* Sn4S5Se3 (space group R3m), +0.8% biaxial strain in the (0001) plane: HSE06@PBE calculated smallest valence-to-conduction band gap at the same k-point 1.319 eV [expt.: unstrained SnS1.25Se0.75 (alloy, P-3m1): optical gap 1.71 eV (300 K, piezoreflectance)]
* MoSe₂Te₂W (space group P3m1): HSE06 calculated smallest valence-to-conduction band gap at the same k-point 1.595 eV
* HgMgSeTe (space group Pmm2): r2SCAN+D3(BJ) calculated smallest valence-to-conduction band gap at the same k-point 0.935 eV
* GaAlO3 (space group R3c), -3% uniaxial strain along [0001], other dimensions held: PBE calculated smallest valence-to-conduction band gap at the same k-point 3.907 eV [expt.: GaAlO3 (alloy, R-3c): band gap 6.45 eV (film, XPS energy-loss onset)]
* Al3InP4 (space group P-43m), on the lattice of InGa3P4: HSEsol calculated smallest valence-to-conduction band gap at the same k-point 2.314 eV
* GeO₈Si₃ (space group C2), at 12 GPa: LDA calculated smallest valence-to-conduction band gap at the same k-point 4.664 eV
* ScSbSeTe2, sheet: HSE06 calculated smallest valence-to-conduction band gap at the same k-point 1.563 eV
* Bi3SbS6, sheet: HSE06+D3(BJ) calculated smallest valence-to-conduction band gap at the same k-point 1.747 eV
* C₄GeSn (space group P3m1): HSE03 calculated smallest valence-to-conduction band gap at the same k-point 0.540 eV
* InAlN2 (space group I-42d): PBEsol calculated smallest valence-to-conduction band gap at the same k-point 1.367 eV [expt.: Al0.5In0.5N (alloy, wurtzite, P63mc): optical gap 2.56 eV (film, sputtered on sapphire, degenerate n-type 10^20-10^21 cm-3, Burstein-Moss shifted)]
* CsCu2Cl3 (space group Cmcm): PBE calculated smallest valence-to-conduction band gap at the same k-point 1.902 eV [expt.: CsCu2Cl3 (Cmcm): optical gap 4.33 eV (film, 90 K, optical absorption)]
* Ge₃O₈Ti (space group P2/m), on the lattice of Ge3HfO8: GW (G₀W₀@PBE) calculated smallest valence-to-conduction band gap at the same k-point 2.747 eV
* PtS₂Se₂Sn, ultrathin sheet, +2% uniaxial strain in its plane, at right angles to a shortest lattice vector: GLLB-SC calculated smallest valence-to-conduction band gap at the same k-point 1.907 eV
* Hf₃O₈Sn (space group Immm): HSE06 calculated smallest valence-to-conduction band gap at the same k-point 4.401 eV
* Li₅Se₅Ta (space group C2/m): HSE06@PBE calculated smallest valence-to-conduction band gap at the same k-point 1.393 eV
* MgO₄SiZn (space group Imma), -1.6% biaxial strain in the (001) plane: PW91 calculated smallest valence-to-conduction band gap at the same k-point 3.164 eV